Calculated properties

Q: What does DFT-LDA give for substitutional B on the Ge site in a sheet of GeBiSbTe4 (sublattice concentration 1/4)?
A: The calculated widest gap in the density of states around E_F is 0.601 eV and the calculated energy of the lowest unoccupied state relative to the highest occupied state is 0.000 eV.

Task: estimate the DFT-LDA result for a neutral Bi-on-Te antisite (site 3 of 4) in kochkarite (PbBi4Te7) [P-3m1] (36-atom cell).
Answer: calculated widest gap in the density of states around E_F 0.224 eV and calculated energy of the lowest unoccupied state relative to the highest occupied state 0.000 eV
When undoped PbBi4Te7 (P-3m1) is measured, the band gap is 0.2 eV.

Task: estimate the GGA-PBEsol result for MoWS4 [P-6m2].
Answer: calculated widest gap in the density of states around E_F 0.752 eV and calculated energy of the lowest unoccupied state relative to the highest occupied state 0.752 eV
When MoWS4 (alloy, P63/mmc) is measured, the band gap is 1.4 eV (photoluminescence at ambient conditions).

Q: What does HSE06@PBE give for 1T-PtS2 [P-3m1]?
A: The calculated widest gap in the density of states around E_F is 0.884 eV and the calculated energy of the lowest unoccupied state relative to the highest occupied state is 0.884 eV.
Experimentally, it has a band gap of 0.7 eV (powder, quoted from Hulliger).

Task: estimate the HSE06+D3(BJ) result for substitutional B on the Ge site (site 1 of 2) in ZrSnGe2Si2N8 [Pm] (sublattice concentration 1/6) (remark: doubtful: the step to a band edge, which was taken from another method's bands, may not hold here).
Answer: calculated widest gap in the density of states around E_F 1.762 eV and calculated energy of the lowest unoccupied state relative to the highest occupied state 0.951 eV

Task: estimate the HSEsol result for a neutral vacancy on the Se sublattice (site 4 of 7) in SnGe7SSe7 [Pm] (32-atom supercell).
Answer: calculated widest gap in the density of states around E_F 1.010 eV and calculated energy of the lowest unoccupied state relative to the highest occupied state 1.010 eV

Task: estimate the DFT-LDA result for P substituting for Se (site 1 of 2) in MoSSe [P-6m2] (1 in 12).
Answer: calculated widest gap in the density of states around E_F 0.200 eV and calculated energy of the lowest unoccupied state relative to the highest occupied state 0.000 eV
In experiments on MoSSe (P3m1), the optical gap is 1.68 eV (film, 1 layer, photoluminescence).

Q: What does DFT-LDA give for substitutional Ta on the W site in MoWSe4 [P-6m2] (sublattice concentration 1/4)?
A: The calculated widest gap in the density of states around E_F is 0.680 eV and the calculated energy of the lowest unoccupied state relative to the highest occupied state is 0.000 eV.
In the lab, Mo0.5W0.5Se2 (monolayer, P63/mmc) shows an optical gap of 1.57 eV (monolayer, 300 K, photoluminescence).